Calculated properties

MoCo3Al2 [P4/mmm], In substituting for Al, 12.5% In by DFT (r2SCAN) => lattice parameter a 2.757 Å, length of lattice vector c 9.474 Å, ⟨d⟩ from the doped site to its 8 NNs 2.527 Å, volume change per atom 2.578 %
SrPdSi [No. 198] by DFT (r2SCAN) => lattice parameter a 6.527 Å, density 5.305 g/cm^3, ⟨d_NN⟩ 2.622 Å, shortest nearest-neighbor distance 2.354 Å [observed: a = 6.5 Å]
Ag2SiTe3 [No. 44] by DFT (r2SCAN) => lattice parameter a 4.352 Å, b-axis length 13.09 Å, length of lattice vector c 6.426 Å, density 5.683 g/cm^3, ⟨d_NN⟩ 2.611 Å, shortest nearest-neighbor distance 2.491 Å
CdTiO3 [No. 26], vanadium dopant on a titanium site, 1-in-8 replacement by DFT (r2SCAN) => lattice parameter a 7.609 Å, b-axis length 5.319 Å, length of lattice vector c 5.427 Å, ⟨d⟩ from the doped site to its 6 NNs 1.953 Å, volume change per atom -0.333 %
Ba4GeTeI2 [No. 10], nitrogen dopant on a germanium site, 1-in-4 replacement by DFT (r2SCAN) => lattice parameter a 8.577 Å, b-axis length 4.905 Å, length of lattice vector c 8.760 Å, ⟨d⟩ from the doped site to its 6 NNs 3.080 Å, volume change per atom -3.135 %
BaPdRhGe2 [No. 119], indium dopant on a palladium site, 1-in-5 replacement by DFT (r2SCAN) => lattice parameter a 4.297 Å, length of lattice vector c 12.05 Å, ⟨d⟩ from the doped site to its 4 NNs 2.630 Å, volume change per atom 0.977 %
CsCl-type NpAs by DFT (PBEsol) => lattice parameter a 3.439 Å
Mg2Cu3Ge [No. 194], iron dopant on a copper site, 1-in-18 replacement by DFT (r2SCAN) => lattice parameter a 5.026 Å, length of lattice vector c 7.973 Å, ⟨d⟩ from the doped site to its 12 NNs 2.702 Å, volume change per atom 0.366 %
CaMgP [No. 139] by DFT (r2SCAN) => lattice parameter a 4.128 Å, length of lattice vector c 14.94 Å
tellurantimony (Sb2Te3), chromium dopant on an antimony site, 1-in-14 replacement by r²SCAN+D3(BJ) => lattice parameter a 4.255 Å, length of lattice vector c 30.87 Å, ⟨d⟩ from the doped site to its 6 NNs 2.809 Å, volume change per atom -1.356 %
Cd2Zn3O5 [Imm2], Ag substituting for Cd, 1 in 6 by DFT (r2SCAN) => lattice parameter a 3.291 Å, b-axis length 16.63 Å, length of lattice vector c 4.868 Å, ⟨d⟩ from the doped site to its 4 NNs 2.220 Å, volume change per atom -0.565 %
CaAg4Al8Si [No. 99] by DFT (r2SCAN) => lattice parameter a 4.253 Å, length of lattice vector c 14.56 Å
CaScTiPt2 [No. 119] by DFT (r2SCAN) => lattice parameter a 4.406 Å, length of lattice vector c 10.92 Å, density 8.194 g/cm^3, ⟨d_NN⟩ 2.772 Å, shortest nearest-neighbor distance 2.620 Å
In2AlBP4 [No. 38], gallium dopant on an aluminum site, 1-in-4 replacement by DFT (r2SCAN) => lattice parameter a 3.833 Å, b-axis length 7.662 Å, length of lattice vector c 11.16 Å, ⟨d⟩ from the doped site to its 4 NNs 2.352 Å, volume change per atom -0.072 %
Y3Pd2Zn [No. 123], cobalt dopant on a palladium site, 1-in-8 replacement by DFT (r2SCAN) => lattice parameter a 3.521 Å, length of lattice vector c 10.40 Å, ⟨d⟩ from the doped site to its 14 NNs 3.200 Å, volume change per atom -1.192 %
Y2Pt4InGa [No. 164], zinc dopant on a platinum site (next to 3 Ga, 4 Pt and 4 Y), dopant: Zn, 6.25% by DFT (r2SCAN) => lattice parameter a 4.466 Å, length of lattice vector c 9.040 Å, ⟨d⟩ from the doped site to its 11 NNs 2.886 Å, volume change per atom 0.284 %
Ge [No. 164], substitutional palladium dopant, 1-in-36 replacement by DFT (r2SCAN) => lattice parameter a 3.996 Å, length of lattice vector c 6.589 Å, ⟨d⟩ from the doped site to its 4 NNs 2.414 Å, volume change per atom -0.011 %
NaTlO2 [No. 194] by DFT (r2SCAN) => lattice parameter a 3.351 Å, length of lattice vector c 11.24 Å
CdSnBi2 [No. 122] by DFT (r2SCAN) => lattice parameter a 6.761 Å, length of lattice vector c 13.39 Å
ZnV2O4 [I41/amd], Cd substituting for Zn, 1 in 4 by DFT (r2SCAN) (remark: not the ground state) => lattice parameter a 5.998 Å, length of lattice vector c 8.391 Å, ⟨d⟩ from the doped site to its 4 NNs 2.129 Å, volume change per atom 2.740 %
ScIn2AlN4 [No. 10], carbon dopant on a nitrogen site (next to 2 Al, 3 In and 1 Sc), 1-in-16 replacement by DFT (r2SCAN) => lattice parameter a 5.493 Å, b-axis length 3.186 Å, length of lattice vector c 5.499 Å, ⟨d⟩ from the doped site to its 6 NNs 2.257 Å, volume change per atom 0.794 %
SrAgP [No. 194], cesium dopant on a strontium site, 1-in-18 replacement by DFT (r2SCAN) => lattice parameter a 4.399 Å, length of lattice vector c 8.471 Å, ⟨d⟩ from the doped site to its 12 NNs 3.423 Å, volume change per atom 1.458 %
MoVS2Se2 [No. 187] by r²SCAN+D3(BJ) => lattice parameter a 3.243 Å, length of lattice vector c 12.47 Å
Al4N3P [No. 6] by DFT (r2SCAN) => lattice parameter a 5.286 Å, b-axis length 3.275 Å, length of lattice vector c 5.751 Å
SrPdSb [No. 194] by DFT (r2SCAN) => lattice parameter a 4.526 Å, length of lattice vector c 9.290 Å
PdNi5 [No. 164] by DFT (r2SCAN) => lattice parameter a 2.545 Å, length of lattice vector c 12.22 Å, density 9.683 g/cm^3, ⟨d_NN⟩ 2.459 Å, shortest nearest-neighbor distance 2.438 Å
TiMo2GaC2 [No. 194], lithium dopant on a gallium site, 1-in-8 replacement by DFT (r2SCAN) => lattice parameter a 2.988 Å, length of lattice vector c 18.65 Å, ⟨d⟩ from the doped site to its 12 NNs 2.887 Å, volume change per atom -0.025 %
In6GaP3As4 [No. 160], germanium dopant on an indium site (site 3 of 6), dopant: Ge, 16.7% by DFT (r2SCAN) => lattice parameter a 4.222 Å, length of lattice vector c 70.59 Å, ⟨d⟩ from the doped site to its 4 NNs 2.455 Å, volume change per atom -2.042 %
CaPS3 [No. 14], tellurium dopant on a sulfur site (site 3 of 3), 1-in-24 replacement by hybrid DFT (HSE06) => lattice parameter a 6.619 Å, b-axis length 7.384 Å, length of lattice vector c 11.20 Å, mean dopant–nearest-neighbour distance 2.399 Å, volume change per atom 1.859 %
Ba3Sb2P [No. 189], tin dopant on an antimony site, dopant: Sn, 8.33% by DFT (r2SCAN) => lattice parameter a 9.026 Å, length of lattice vector c 6.811 Å, mean dopant–nearest-neighbour distance 2.867 Å, volume change per atom 0.115 %
Ta4CrMn [P4/mmm] by DFT (r2SCAN) => lattice parameter a 3.107 Å, length of lattice vector c 9.739 Å, density 14.67 g/cm^3, ⟨d_NN⟩ 2.662 Å, average distance from Ta to its 14 nearest neighbors 2.927 Å
Fe13Ga9 [No. 12] by DFT (r2SCAN) => lattice parameter a 9.973 Å, b-axis length 8.133 Å, length of lattice vector c 8.603 Å